DFT results

formula; symmetry; theory; calculated band gap [eV]; measured
Na2LiScBi2; P-4m2; HSE06; 1.54; -
MgAl2O(BO3)2; #167; DD-RSH-CAM; 9.65; -
LuSeCl; #59; GW (G0W0 from r²SCAN); 3.86; -
Ti3Co4Ge2Si; #156; r2SCAN; 0.39; -
K4Na2O3; #12; HSE06; 2.80; -
Si; #178; r2SCAN; 1.62; Si (diamond cubic, Fd-3m): band gap = 1.1 eV
Cs2KYCl6; #225; GW (G0W0 from r²SCAN); 8.38; -
CsGeBr2Cl; #8; HSE06; 1.42; -